[r²SCAN+rVV10] RbRh2Sb2 (space group I4/mmm): calculated band gap = 0.00 eV
[DFT-r2SCAN] Ba2(CN2)Br2 (space group C2/m, No. 12): density = 4.20 g/cm³, energy above competing phases = -28 meV/atom, cohesive energy = 5.08 eV/atom
[r²SCAN+rVV10] NaAgTiF6 (space group P312, No. 149): net moment = 0.00 μB/atom
[DFT-r2SCAN] ZnO (space group Pm-3n) (remark: without LO-TO splitting): top optical phonon = 664 cm-1; vs expt.: ZnO (P63mc): highest zone-centre phonon = 551.7 cm⁻¹ (single crystal, 10 K, inelastic neutron scattering)
[r²SCAN+rVV10] K2Ti2O5·2H2O (space group C2/m, No. 12): volume = 11.8 Å³/atom
[a symmetry test for piezoelectricity] ZrO2 (space group P42/nmc): largest harvesting figure e31,f²/ε = 0.0 GPa, hydrostatic piezoelectric coefficient = 0.0 pC/N, largest piezoelectric shear coefficient = 0.0 pC/N, largest coupling of a shear thickness vibration = 0.0 %
[phonons alone in r²SCAN, at 300 K] Li3Ni2Si2 (space group R-3m): mean free path of electrons at 300 K in r2SCAN = 14.7 nm
[a learned potential, on a structure that the potential relaxed and DFT didn't] Li2SO4 (space group P6_3/m, No. 176): volume by a learned potential, on a structure that it relaxed and DFT didn't = 12.31 Å³ per atom, formation energy by a learned potential, on a structure that it relaxed and DFT didn't = -2.133 eV per atom, energy above rivals by a learned potential, on a structure that it relaxed and DFT didn't = 34 meV per atom; vs expt.: Li2SO4 (P21/c): volume = 11.70 Å³/atom (diffraction); Li2SO4 (monoclinic, P21/c): formation enthalpy = -1436 kJ/mol
[PBEsol with the coupling to phonons] Ac2BiPo (space group P4/mmm, No. 123): Sommerfeld coefficient γ = 5.07 mJ/(mol K²)
[Boltzmann equation in PET-MAD, on a structure that the potential relaxed and DFT didn't] CaB2O4 (space group C2/c), temperature: 300: mean lattice thermal conductivity at 300 K by the Boltzmann equation in a learned potential = 5.00 W/(m K), lattice thermal conductivity in its best direction at 300 K by the Boltzmann equation in a learned potential = 9.12 W/(m K), lattice thermal conductivity in its worst direction at 300 K by the Boltzmann equation in a learned potential = 2.25 W/(m K), ratio of the best direction's lattice thermal conductivity to the worst's at 300 K by the Boltzmann equation in a learned potential = 4.06, mean lattice thermal conductivity with one isotope of each element at 300 K by the Boltzmann equation in a learned potential = 5.21 W/(m K), mean width of the phonons, as a share of their frequency, at 300 K by the Boltzmann equation in a learned potential = 3.9 %
[phonons alone in r²SCAN, at 300 K] BaMg2Ag2 (space group I4/mmm): mean free path of electrons at 300 K in r2SCAN = 11.9 nm
[DFT-r2SCAN] Li2ZrF6 (space group P-31m, No. 162): energy of formation = -3.69 eV/atom